Simulation summary

Within r2SCAN+U+rVV10, Cs2AgMoCl6 in #146 is found to have a ΔEf of -1.62 eV per atom. Within GGA-PBE, ZrOsSi in #46 is found to have a ΔEf of -0.85 eV per atom. Y3Mn2As2F7 in Imm2 was studied in r2SCAN+U, where its ΔEf equals -3.14 eV per atom. Hg5Sb2Te3 in #51 (NM calculation) was studied in r²SCAN, where its ΔEf equals -0.08 eV per atom. Within r2SCAN+rVV10, BeB2 in #194 is found to have a ΔEf of 0.14 eV per atom. Experimentally, BeB2 (phase not stated) has a formation enthalpy of -15.5 kcal/mol (298 K). Within PBE0, LiBF4 in #9 is found to have a ΔEf of -3.12 eV per atom. Experimentally, LiBF4 (P3121) has a formation enthalpy of -1839 kJ/mol (298 K, reaction calorimetry). Na2RuTaO6 in P21/c was studied in r2SCAN+rVV10, where its ΔEf equals -2.17 eV per atom. Within r²SCAN, LaTh2O4N in #160 is found to have a ΔEf of -3.52 eV per atom.